Computed values

## BiSbI$_{6}$ [R3, No. 146]
MACE-MPA-0+D3(BJ) (machine-learned potential) results
elastic constant C$_{44}$: 6.59 GPa
Poisson's ratio (Voigt–Reuss–Hill average): 0.215

## Mg$_{3}$Zn$_{2}$S$_{5}$ [I4/mmm, No. 139], neutral sulfur vacancy defect (next to 5 Mg and 1 Zn), 50-atom supercell, referenced to the pure elements
GGA-PBE results
remark: doubtful: it includes the strain energy of another functional's geometry
formation energy E$_{f}$: 3.48 eV

## Te$_{3}$Se$_{5}$ [Pm$\bar{3}$m, No. 221]
DFT-LDA results
average DOS within approximately ±0.4 eV of the Fermi level: 0.546 states/eV per atom

## Pt10Tl2AsP [Pmmm], neutral Pt interstitial, 28-atom cell, from the pure elements
GGA-PBEsol results
formation energy E$_{f}$: 2.64 eV

## AgTiGe [P$\bar{6}$2m, No. 189], (10$\bar{1}$0) slab, slab thickness = 5.8 Å
GGA-PBE results
γ$_{surf}$: 1.30 J/m2

## Cd$_{4}$STe$_{3}$ [Pmm2, No. 25]
Stillinger-Weber (force field) results
G$_{Hill}$: 22.86 GPa
modulus of elasticity (Hill average): 58.85 GPa
maximum zone-centre phonon frequency ω$_{max}$ of the modelled cell: 346.2 cm^-1
Poisson's ratio (Voigt–Reuss–Hill average): 0.287
aggregate compressional wave velocity V$_{P}$: 3.664 km s⁻¹
transverse acoustic velocity v$_{T}$ in polycrystalline form: 2.002 km s⁻¹

## SrAl$_{4}$ [I4/mmm, No. 139], neutral nitrogen at an interstitial site, 25-site supercell
PBEsol+D3(BJ) results
average DOS within approximately ±0.4 eV of the Fermi level: 0.270 states/eV per atom

## TaWSi$_{4}$ [Cmmm, No. 65], (100) slab, slab thickness = 4.6 Å
GGA-PBEsol results
average DOS within approximately ±0.2 eV of the Fermi level: 0.830 states/eV per atom

## BiSbSe$_{3}$, neutral selenium vacancy defect (next to 3 Bi and 3 Sb) in a sheet, 35-atom supercell, referenced to the pure elements
revTPSS results
remark: doubtful: it includes the strain energy of another functional's geometry
formation energy E$_{f}$: 1.77 eV

## Ti2GaAl [Pmmm]
PET-MAD-S 1.6 (machine-learned potential) results
ΔH$_{f}$: -0.51 eV per atom

## Al$_{2}$O$_{3}$, slab model of the (100) surface, ca. 12 Å thick, outermost aluminum exchanged for indium
HSE06@PBE results
ionization potential (IP): 7.71 eV

## hcp Pb [P63/mmc], (0001) surface, 14.6 Å film
optB88-vdW results
WF: 3.79 eV
experimental value: Pb (Fm-3m): work function = 4.18 eV

## Cd4SSeTe2 [R3m, No. 160], neutral sulfur-on-selenium antisite, vs. pure elements, 32 atoms/cell
GGA-PBE results
formation energy E$_{f}$: 0.04 eV

## HfZrO$_{4}$, slab model of the (010) surface, ~10 Å thick, indexed on the ordered crystal's axes, outermost O replaced by Se
GGA-PBEsol results
average distance from each atom to its closest neighbor: 2.199 Å
vertical height h between the lowest and highest atoms: 10.24 Å
d$_{NN}$ between a substituted site and the rest of the film: 2.821 Å

## Ga$_{5}$AlAs$_{6}$ [P3m1, No. 156], titanium dopant on a gallium site (site 1 of 5), site fraction 1/15
RPBE results
total spin magnetic moment of the cell: 0.992 μB
maximum local spin moment: 0.834 μB

## Bi$_{2}$InSbS$_{2}$Te$_{4}$ [Pm, No. 6], 2D slab, 3L
PBE+D3(BJ) results
average distance from each atom to its closest neighbor: 2.879 Å
vertical height h between the lowest and highest atoms: 26.18 Å
avg. interlayer spacing: 9.663 Å

## Sc$_{6}$CdIn [P$\bar{6}$m2, No. 187], tungsten dopant on a scandium site (site 2 of 2), site fraction 1/18
r²SCAN results
ΔE$_{sub}$: 1.14 eV

## monoclinic InGaO$_{3}$
GGA-PBE results
bulk modulus B: 131 GPa

## Bi$_{2}$Se [P$\bar{3}$m1, No. 164], molybdenum dopant on a bismuth site (site 2 of 4), doped with 12.5% molybdenum
GGA-PBEsol results
remark: doubtful
electron spin polarization in an energy window around E$_{F}$: 15.66 %

## wurtzite CdS [P6$_{3}$mc, No. 186], (10$\bar{1}$0) slab, slab thickness = 7.3 Å
GGA-PBE results
electron affinity: 4.35 eV
experimental value: CdS (P63mc): electron affinity = 4.5 eV (approximate value)

## rhombohedral GeTe, neutral tellurium-on-germanium antisite defect, (0001) biaxial strain ε = +1.6%, 32-atom cell, Ge-rich limit
GGA-PBEsol results
formation energy E$_{f}$: 0.75 eV

## CsPbBrCl2 [Pmn21]
GGA-PBEsol results
ΔH$_{f}$: -1.52 eV per atom

## C49-TiSi$_{2}$, (001) slab, slab thickness = 7.1 Å
GGA-PBE results
WF: 4.42 eV
experimental value: TiSi2 (Fddd): work function = 3.95 eV

## sphalerite ZnSe, (110) slab, slab thickness = 12.0 Å
TPSS results
electron affinity: 3.77 eV
experimental value: electron affinity = 4.12 eV ((110) face, photoemission ionisation energy minus band gap)

## Li$_{2}$Zn [R3m, No. 160], (11$\bar{2}$0) slab, slab thickness = 7.1 Å
PBE+D4 results
WF: 3.04 eV

## NdGaO$_{3}$ [R$\bar{3}$c, No. 167]
MACE-MPA-0 (machine-learned potential) results
V/N: 11.8 Å³ per atom
experimental value: NdGaO3 (Pnma): volume = 11.44 Å³/atom (diffraction)

## MnIrSi [Pnma, No. 62], (010) slab, slab thickness = 7.7 Å
GGA-PBE results
average DOS within approximately ±0.2 eV of the Fermi level: 0.592 states/eV per atom
electron spin polarization in an energy window around E$_{F}$: -37.79 %
maximum local spin moment: 3.586 μB

## Li4SeSO8 [No. 2]
GGA-PBEsol results
mixing energy relative to Li$_{2}$SO$_{4}$ and Li$_{2}$SeO$_{4}$ in the P21/c structure: 2.564 meV per atom

## NaLiCl$_{2}$ [R$\bar{3}$m, No. 166], (11$\bar{2}$0) slab, slab thickness = 11.3 Å
GGA-PBEsol results
electron affinity: 1.69 eV

## CuAu-ordered InGaP$_{2}$ [P$\bar{4}$m2, No. 115], silicon dopant on a phosphorus site, site fraction 1/16
GGA-PBEsol results
ΔE$_{sub}$: 1.62 eV

## tetragonal rutile VO$_{2}$, (001) slab, slab thickness = 7.0 Å
GGA-PBE results
total magnetic moment per atom: 0.20 Bohr magnetons per atom

## Th2Se3S3 [Pm]
mBJ results
reciprocal of the direction-averaged inverse hole effective mass: 1.419 m_0